DFT results

[HSE06] InGa2AlP4 (indium gallium aluminum phosphide) (P-4m2, no. 115): theoretical direct band gap = 2.178 eV
[PBEsol+SOC] MnCu4In (F-43m): density of states within about 0.2 eV of the Fermi energy = 0.348 states/eV per atom, maximum spin magnetic moment on a single atom = 3.847 μ_B, largest single-atom μ_orb (magnitude) = 0.010 μ_B [expt.: MnCu4In (P63mc): ordered moment = 4.5 μB (for Mn, at 22 K, by neutron diffraction)]
[PET-OMat-S (machine-learned potential)] LaGaTe2 (lanthanum gallium telluride) (Pmc2_1, no. 26): θD from the mean sound velocity = 224.4 K
[MACE-MPA-0 (machine-learned potential)] MgZnSn2As4 (magnesium zinc tin arsenide) (I-4, no. 82): single-crystal elastic constant C44 = 26.45 GPa, Voigt-Reuss-Hill Poisson ratio ν_VRH = 0.342, polycrystalline P-wave velocity = 4.152 km s⁻¹, polycrystalline transverse sound velocity = 2.033 km s⁻¹, θD from the mean sound velocity = 225.6 K
[r2SCAN] As3 Ga1 In3 Sb1 (Pm, no. 6), same cell size and shape as In3GaP3Sb: mean NN distance = 2.523 Å, mean As-site bond distance (CN = 4) = 2.558 Å
[PBEsol] Cs1 F6 Rb1 Te1 (P3, no. 143), biaxial ε∥ = +0.5%, (0001) plane: softest optical mode frequency at q = 0 (negative if unstable) = 37.98 cm-1, mean high-frequency relative permittivity = 2.470, direction-averaged n(0) = 1.572, ne − no = -0.053
[OFR2] Ti3Ag intermetallic (Pm-3n, no. 223), biaxial ε∥ = -3%, (001) plane: mean atomic volume = 16 Å³/atom [expt.: unstrained Ti3Ag (P4/mmm): volume = 17.31 Å³/atom (diffraction)]
[PBEsol] LaY2C3O9F3 (Amm2) (remark: doubtful): harmonic average of the effective mass of holes over crystal directions = 2.339 mₑ